1. SiGe (space group Cm): HSE06@PBE calculated smallest direct gap 1.447 eV
2. NbW3S8 (space group P-6m2), pressure: 1.5 GPa: GFN1-xTB (tight binding) V/N 16.5 A^3/atom
3. hcp titanium, pressure: 16 GPa: r2SCAN meta-GGA density of states within about 0.2 eV of the Fermi energy 0.810 states/eV per atom, average band velocity magnitude at EF 3.415 10⁵ m/s
4. Co2PtNiSi4 (space group Pm), biaxially strained by -3% in the (001) plane: MACE-MPA-0 (machine-learned potential) ΔE vs. the undeformed cell 21.31 meV/atom, average in-plane normal stress (+ tensile, − compressive) -9.300 GPa
5. cobalt ferrite (CoFe2O4) (space group Fd-3m), pressure: 10 GPa: DFT-LDA net spin moment 0.71 μB/atom; vs experiment: CoFe2O4 (inverse spinel, Fd-3m) at ambient pressure: saturation moment per atom 0.529 μB (extrapolated to 0 K)
6. Al3NPSb (space group P3m1), -1.5% uniaxial strain along [11-20]: DFT (PBEsol) density of states within about 0.2 eV of the Fermi energy 0.282 states/eV per atom, ΔE vs. the undeformed cell 0.975 meV/atom, uniaxial stress σ (positive in tension) -0.998 GPa
7. NbZr2CGe2 (space group I-4m2): DFT (PBEsol) (remark: doubtful) density of states within about 0.2 eV of the Fermi energy 0.650 states/eV per atom
8. MgLa2Ge2 (space group P4/mbm), on the lattice of MgY2Ge2: DFT (PBEsol) density of states within about 0.2 eV of the Fermi energy 0.414 states/eV per atom
9. SrAl2ZrO6 (space group Imm2): DFT (PBEsol) electron effective mass 1.17 m_0
10. Mo4AlSe8 (space group F-43m), initially of Imm2 symmetry: DFT (PBE) (remark: doubtful: the cell's symmetry or starting geometry may have kept it from a lower structure) density of states within about 0.4 eV of the Fermi energy 0.376 states/eV per atom, spin polarisation in the vicinity of the Fermi level -26.39 %, max. atomic spin moment ms 0.206 μB, structural energy difference relative to the F-43m form 0.00 meV/atom
11. Co2NI (space group P-4m2): DFT (PBE) elastic modulus C44 -8.95 GPa
12. Ca3HfZr2O9 (space group Cmmm): DFT (PBE) calculated smallest direct gap 3.724 eV
13. MgZnO2 (space group R3m), biaxially strained by -4.5% in the (0001) plane: DFT (PBE) V/N 11.6 A^3/atom
14. Y4AlN5 (space group I4/mmm): SevenNet-0 (machine-learned potential) Hill-averaged shear modulus GH 94.60 GPa, Hill-averaged Young's modulus 237.3 GPa, elastic modulus C11 283.9 GPa, elastic modulus C12 93.81 GPa, elastic modulus C13 102.7 GPa, elastic modulus C33 282.7 GPa
15. ScGaN2 (space group P4/mmm): DFT (PBEsol) lattice parameter along the a axis 3.082 Å, c-axis lattice parameter 4.393 Å, calculated density 5.679 g/cc, average nearest-neighbor distance ⟨dNN⟩ 2.179 Å
16. CoPtPdNi (space group P4mm): EAM (force field) elastic modulus C44 90.33 GPa, VRH Poisson's ratio 0.360, longitudinal wave speed cL in a polycrystal 4.523 km/s, isotropic aggregate VS 2.114 km/s, θD from elastic constants 302.1 K
17. HfWO5 (space group I4mm): DFT-LDA V/N 18.7 A^3/atom
18. MnPdPtCo (space group P4mm): DFT-LDA calculated VBM–CBM gap 0.00 eV
19. bismuth oxyselenide (Bi2O2Se) (space group I4/mmm): DFT-LDA lattice parameter along the a axis 3.847 Å, c-axis lattice parameter 12.04 Å, calculated density 9.855 g/cc, average nearest-neighbor distance ⟨dNN⟩ 2.487 Å; vs experiment: a = 3.88, c = 12.16 Å (tetragonal layered)
20. MoSSe (space group P3m1), +1.5% biaxial strain in the (0001) plane: GFN1-xTB (tight binding) (remark: doubtful: it relaxed to a cell whose proportions differ from the given one's by over 8%) mh* (harmonic average over directions) 1.426 m_0, ΔE vs. the undeformed cell 4.440 meV/atom, average in-plane normal stress (+ tensile, − compressive) 2.424 GPa
21. Cu5As (space group R32): SevenNet-l3i5 (machine-learned potential) lowest optical-branch frequency at the BZ center (negative for an imaginary mode) 81.24 cm⁻¹
22. M'-LuTaO4 (space group P2/c): r2SCAN meta-GGA shortest Ta nearest-neighbor distance 1.874 Å
23. metallic silver (Ag) (space group R-3m): SCC-DFTB (tight binding) V/N 19.3 A^3/atom; vs experiment: Ag (Fm-3m): volume 16.87 Å³/atom (diffraction)
24. Dy2MnSi4 (space group Cmcm): DFT (PBE) lattice parameter along the a axis 3.828 Å, lattice parameter b 36.53 Å, c-axis lattice parameter 3.785 Å